Computed values

Ti$_3$ZnLi$_2$O$_8$ [#198] ((001) biaxial strain, ε = +0.8%) was studied in rigid-ion Morse (force field) (remark: doubtful: the cell isn't fully relaxed), where its cell volume per atom equals 10.7 A^3/atom.
ordered Ba$_{0.5}$Sr$_{0.5}$Al$_2$S$_4$ [#21] was studied in DFT-PBEsol, where its cell volume per atom equals 24.0 A^3/atom.
La2YNi9 [R-3m] was studied in DFT (r2SCAN), where its cell volume per atom equals 14.7 A^3/atom.
AlCdCuO$_3$ [#8] was studied in SevenNet-l3i5 (machine-learned potential), where its cell volume per atom equals 13.3 A^3/atom.
Ca2AgSbS4 [P2/m] was studied in DFT-PBEsol, where its cell volume per atom equals 21.6 A^3/atom.
Experiment gives unstrained MgCuSb (F-43m) a volume of 19.55 Å³/atom (diffraction). half-Heusler MgCuSb [F-43m] (-1.5% biaxial strain in the (001) plane) was studied in DFT (LDA), where its cell volume per atom equals 18.9 A^3/atom.
Within SevenNet-l3i5 (machine-learned potential), MgPbS$_2$ [#156] (at p = 2 GPa) is found to have a cell volume per atom of 27.6 A^3/atom.
Within BEEF-vdW, FeNaRb$_2$H$_6$ [#164] is found to have a cell volume per atom of 17.7 A^3/atom.
Pt$_4$Ru$_4$Mo$_4$W$_3$Ta [#71] ((001) biaxial strain, ε = -4.5%) was studied in DFT (r2SCAN), where its cell volume per atom equals 14.3 A^3/atom.
Within DFT-PBEsol, MnNb$_5$ [#65] is found to have a cell volume per atom of 16.3 A^3/atom.
Within r2SCAN+rVV10, Ru$_7$Mo$_6$ [#166] is found to have a cell volume per atom of 14.8 A^3/atom.
Experimentally, RhV (P4/mmm) has a volume of 13.58 Å³/atom (diffraction). L10 RhV was studied in BEEF-vdW, where its cell volume per atom equals 13.8 A^3/atom.
Within PBEsol+D3(BJ), ordered InP$_{0.5}$As$_{0.5}$ [#115] is found to have a cell volume per atom of 25.9 A^3/atom.
ordered FeTe$_{0.5}$Se$_{0.5}$S [#6] was studied in MACE-MPA-0 (machine-learned potential), where its cell volume per atom equals 16.2 A^3/atom.
YScO3 [Pnma] was studied in DFT-PBEsol, where its cell volume per atom equals 12.1 A^3/atom.
Hf$_4$BC$_3$ [#221] ([111] axis strained uniaxially by +1.6%) was studied in BLYP, where its cell volume per atom equals 13.5 A^3/atom.
Within BEEF-vdW, TaZnGa2 [P4/mmm] is found to have a cell volume per atom of 15.9 A^3/atom.
ordered Sn$_{0.25}$Ge$_{0.75}$S$_{0.25}$Te$_{0.25}$Se$_{0.5}$ [#39] was studied in PET-MAD-S 1.6 (machine-learned potential), where its cell volume per atom equals 25.2 A^3/atom.
HgAgS [#46] was studied in rev-vdW-DF2, where its cell volume per atom equals 25.6 A^3/atom.
Within SevenNet-0 (machine-learned potential), Mo$_4$N$_3$ [#139] is found to have a cell volume per atom of 11.3 A^3/atom.
GaNiCo$_2$ [#123] was studied in MACE-MPA-0 (machine-learned potential), where its cell volume per atom equals 11.6 A^3/atom.
As measured, C2N2Se3 (Pnma) has a volume of 21.32 Å³/atom (125 K, diffraction). C$_2$N$_2$Se$_3$ [#62] was studied in rVV10, where its cell volume per atom equals 21.1 A^3/atom.
Within DFT-PBEsol, Mg$_4$BeSe$_3$Te$_2$ [#44] is found to have a cell volume per atom of 26.7 A^3/atom.
Experiment gives ScSb (Fm-3m) a volume of 24.87 Å³/atom (diffraction). NaCl-type scandium antimonide was studied in HISS, where its cell volume per atom equals 25.3 A^3/atom.
Experiment gives unstrained MgF2 (P42/mnm) a volume of 10.73 Å³/atom (diffraction). Within CHGNet 0.3.0 (machine-learned potential), sellaite (magnesium fluoride) ((001) biaxial strain, ε = -3%) is found to have a cell volume per atom of 10.9 A^3/atom.
In experiments on unstrained VPO5 (Pnma), the volume is 11.87 Å³/atom (diffraction). Within DFT-PBEsol, VPO5 [P42/mbc] (+2% uniaxial strain along [001]) is found to have a cell volume per atom of 13.1 A^3/atom.
Within r2SCAN+rVV10, GeAs$_2$Te$_4$ [#166] ([11-20] axis strained uniaxially by -2%) is found to have a cell volume per atom of 27.6 A^3/atom.
Ni$_2$Ba$_3$O$_6$ [#139] was studied in DFT-PBEsol, where its cell volume per atom equals 14.6 A^3/atom.
Within SevenNet-l3i5 (machine-learned potential), FeMn$_5$C$_2$ [#31] (at p = 2 GPa) is found to have a cell volume per atom of 9.2 A^3/atom.
Within DFT-PBEsol, Y8S3 [R-3m] is found to have a cell volume per atom of 26.0 A^3/atom.
Within PET-OMat-S (machine-learned potential), AlGaCuPt [#216] is found to have a cell volume per atom of 14.3 A^3/atom.
Within MS1, ordered Ir$_2$Mg$_{0.5}$Zn$_{0.5}$Al [#139] is found to have a cell volume per atom of 13.5 A^3/atom.